First-principles data

At the rVV10 level, C2Cl16Si6 (space group P-1) shows a theoretical smallest direct gap of 4.282 eV.

At the RS-DDH level, CsNa2AsSe4 (space group I-42m) (on the lattice of CsNa2SbSe4) shows a theoretical smallest direct gap of 2.819 eV.

At the SG4 level, AlLu3Te6 (space group R-3) (remark: doubtful: the gap is so narrow that the bands may be crossed or inverted) shows a theoretical smallest direct gap of 1.023 eV.

According to mBJ, Pb2SnS3 (space group Pmmn) has a theoretical smallest direct gap of 1.326 eV.

At the HSE06 level, ordered Mg0.25Hg0.75Se (space group Pc) (+1% uniaxial strain along [001]) shows a theoretical smallest direct gap of 0.593 eV.

At the rSCAN level, TaLiS3 (space group Pnma) (+3% biaxial strain in the (010) plane) shows a theoretical smallest direct gap of 1.205 eV.

At the HSE06 level, Sr3GeH2 (space group Cmcm) (on the lattice of Sr3PbH2) shows a theoretical smallest direct gap of 0.523 eV.

At the HSE06 level, Ag3SO4F (space group P-43m) (-3.6% biaxial strain in the (001) plane) shows a theoretical smallest direct gap of 3.612 eV, a hole mass (harmonic mean over directions) of 1.296 m_e, an energy relative to the unstrained cell of 4.965 meV/atom and a mean in-plane stress, positive in tension of -1.604 GPa.

According to r2SCAN, Mo2WSe6 (space group P-6m2) (-1.5% biaxial strain in the (0001) plane) has a theoretical smallest direct gap of 1.632 eV.

According to HSE06+D3, C16H4Cl4N4 (space group P-1) (at 0.5 GPa) has a theoretical smallest direct gap of 2.365 eV.

According to r²SCAN+rVV10, GaAlS2Te (space group Pmm2) (+3% shear strain between [100] and [001]) has a theoretical smallest direct gap of 2.733 eV.

According to LAK, PbSn4Te5 (space group I4/mmm) has a theoretical smallest direct gap of 0.338 eV.

According to SCAN, Co4P4Se3S (space group R3) has a theoretical smallest direct gap of 1.600 eV.

According to HSE06, rock-salt gallium mononitride has a theoretical smallest direct gap of 4.224 eV. In the lab, GaN (wurtzite, P63mc) shows a band gap of 3.39 eV (298 K).

According to GW (G₀W₀@r²SCAN), La2BaO4 (space group Cmcm) has a theoretical smallest direct gap of 3.956 eV.

According to GW (G₀W₀@r²SCAN), greenockite (cadmium monosulfide) has a theoretical smallest direct gap of 2.433 eV. In the lab, CdS (P63mc) shows a band gap of 2.42 eV (wurtzite, at Γ).

At the HSE06@PBE level, orthorhombic SiSe2 (space group Ibam) (-3% biaxial strain in the (001) plane) shows a theoretical smallest direct gap of 2.784 eV.

According to HSE06, Ga3Al2N3As2 (space group C2) (+3% biaxial strain in the (001) plane) has a theoretical smallest direct gap of 1.834 eV, a hole mass (harmonic mean over directions) of 0.406 m_e, an energy relative to the unstrained cell of 17.70 meV/atom and a mean in-plane stress, positive in tension of 6.318 GPa.

According to PBEsol, CdCaPH (space group P63mc) (+2% biaxial strain in the (0001) plane, other dimensions held) has a theoretical smallest direct gap of 1.185 eV.

At the r2SCAN level, ordered CdS0.6Se0.4 (space group Immm) shows a theoretical smallest direct gap of 0.467 eV.

At the LAK level, Cd3HgS2Se2 (space group R3m) shows a theoretical smallest direct gap of 0.736 eV.

According to rev-vdW-DF2, C14H14B2N2O12Pt (space group P-1) has a theoretical smallest direct gap of 1.591 eV.

At the PBEsol level, Ca2SrBaSe8 (space group P422) shows a theoretical smallest direct gap of 1.040 eV.

At the HISS level, N-Nb2O5 (space group C2/m) (+1.5% biaxial strain in the (100) plane) shows a theoretical smallest direct gap of 4.182 eV and a hole mass (harmonic mean over directions) of 8.506 m_e. Experimentally, unstrained Nb2O5 (orthorhombic, Pbam) has a band gap of 3.5 eV.

At the PBEsol0 level, Cd3BeTeS3 (space group Amm2) shows a theoretical smallest direct gap of 2.537 eV and a median energy of the optical transitions of 7.021 eV.

At the B3LYP level, Al4BP5 (space group I-4m2) (on the lattice of Ga4BP5) shows a theoretical smallest direct gap of 2.409 eV.

At the HSE06 level, ordered InAs0.875Sb0.125 (space group P-4m2) (+1.2% biaxial strain in the (001) plane) shows a theoretical smallest direct gap of 0.155 eV.

At the HSE06 level, ZnMg5SSe5 (space group R3) shows a theoretical smallest direct gap of 3.507 eV.

At the HSE06 level, TaYN2O (space group P3221) shows a theoretical smallest direct gap of 2.975 eV. Experimentally, TaYN2O (alloy, Pnma) has a band gap of 2.1 eV (diffuse reflectance).

According to HSE06+D3(BJ), C4H11NO2 (space group P21/c) has a theoretical smallest direct gap of 6.848 eV and a hole mass (harmonic mean over directions) of 1.677 m_e.

According to M06-SX, SrMoS4 (space group I41/amd) (+4.5% biaxial strain in the (001) plane) has a theoretical smallest direct gap of 2.348 eV.

According to LC-ωPBE, cubic tricopper nitride (-0.8% biaxial strain in the (110) plane) has a theoretical smallest direct gap of 5.651 eV. When Cu3N (Pm-3m) is measured, the smallest direct gap is 2.21 eV (film, deposited in pure N2 at 3.5 Pa, Tauc plot).